Calculated properties

Crystal; Space group; Case; measured; Theory; Remark; Result
Sc₄N₂Se₃; C2/m; -; -; r²SCAN+SOC; -; calculated minimum vertical band gap 1.727 eV
Y₂Te₃(100) slab; Fddd; 8.6 Å thick; -; AM05; -; calculated minimum vertical band gap 0.883 eV
Tl₄InI₅; -; (010) slab, thickness of about 10 Å, with substitution of the outermost In by Na; -; HISS; -; calculated minimum vertical band gap 2.729 eV
CsBeF₃; P2₁2₁2₁; -; -; r²SCAN-L; -; calculated minimum vertical band gap 7.150 eV
Ba3In2O4S2; I4/mmm; (101) surface, 12.7 Å film; -; GGA-PBEsol; -; calculated minimum vertical band gap 0.424 eV
RbNaO; P4/nmm; (100) surface, 10.1 Å film; -; WC; -; calculated minimum vertical band gap 1.197 eV
Pb₄CdTe₅; C2/m; -; -; HISS; -; "calculated minimum vertical band gap 1.310 eV; hole eff. mass (directional harmonic avg.) 0.191 m0"
Ag2HgSiS3Se; Cm; -; -; HSE06; -; calculated minimum vertical band gap 1.567 eV
In₄P₃As; P3m1; -; -; HISS; -; "calculated minimum vertical band gap 1.407 eV; hole eff. mass (directional harmonic avg.) 0.207 m0"
orthorhombic LaS₂(100) slab; -; 4.0 Å thick; -; HISS; doubtful: the cells may differ in a second way, such as a distortion that only some of them made, so their differences needn't come from the stated change; calculated minimum vertical band gap 4.388 eV
PdF₄(100) slab; Fdd2; 11.5 Å thick; -; HSE06; -; calculated minimum vertical band gap 1.623 eV
ScIn2AlN4; I-4; -; -; r²SCAN; -; calculated minimum vertical band gap 2.288 eV
In₂GaTeSe₂; Cm; isolated sheet, 2L; -; rVV10; -; calculated minimum vertical band gap 0.737 eV
Li₂SrGeS₄(100) slab; I4̄2m; 16.3 Å thick; bulk Li2SrGeS4 (I-42m): optical gap 3.75 eV (at an unstated temperature, from the absorption edge); HSE06; -; calculated minimum vertical band gap 3.338 eV
AgTl₃Te₂(010) slab; P2₁/c; 11.1 Å thick; -; sX-LDA; doubtful: differences from other cells or methods may come from unequal k-meshes, smearings or other settings; calculated minimum vertical band gap 1.085 eV
SnHgS₂(112̄0) slab; R3̄m; 3.6 Å thick; -; HSE06; -; calculated minimum vertical band gap 2.746 eV
TlNO₂; P3₁21; -; -; MS1; -; calculated minimum vertical band gap 2.260 eV
TiSnPtS6; Cm; sheet, 2 layers; -; OFR2; -; calculated minimum vertical band gap 0.983 eV
SnO₂(001) slab; Fd3̄m; 9.0 Å thick; bulk SnO2 (P42/mnm): band gap 3.6 eV (300 K, optical); HSE06@PBE; -; calculated minimum vertical band gap 2.665 eV
alpha-NaVO₃(110) slab; -; 13.8 Å thick; bulk NaVO3 (C2/c): band gap 3.1 eV (powder, 295 K, diffuse reflectance); WC; -; calculated minimum vertical band gap 2.962 eV
Ti₂Fe₃Sb₂(112̄0) slab; R3m; 4.2 Å thick; -; HSE06; -; calculated minimum vertical band gap 0.631 eV
BiGaO₃(112̄0) slab; R3̄; 10.3 Å thick; -; GGA-PBEsol; -; calculated minimum vertical band gap 2.751 eV
Sr2TeBr2; R-3m; sheet, 3 layers; -; HSE06+D3; doubtful: the cell may not be fully relaxed; calculated minimum vertical band gap 4.096 eV
MgCd₂ZnSe₄(112̄0) slab; P3m1; 8.4 Å thick; -; HSE06; -; calculated minimum vertical band gap 2.814 eV